KRbLiVTe4 in I-4 by r²SCAN+SOC => volume 38.0 Å³ per atom
cubic MgPtCuPb in F-43m, #216 by DFT-r2SCAN => volume 17.7 Å³ per atom
rhombohedral Cu5Pd in R32, #155 by DFT-r2SCAN => volume 12.1 Å³ per atom
orthorhombic NbSi2 in Cmcm, #63 by DFT-r2SCAN => volume 15.0 Å³ per atom [experiment: NbSi2 (P6222): volume = 14.60 Å³/atom (diffraction)]